How well do first-principles methods describe SrCuSi4O10 (P4/ncc)?

Volume. Measurements give 13.23 Å³/atom (diffraction) and 13.24 Å³/atom (298 K, diffraction). Calculations give 13.34 Å³/atom with r2SCAN+U and 13.33 Å³/atom with DFT (r2SCAN).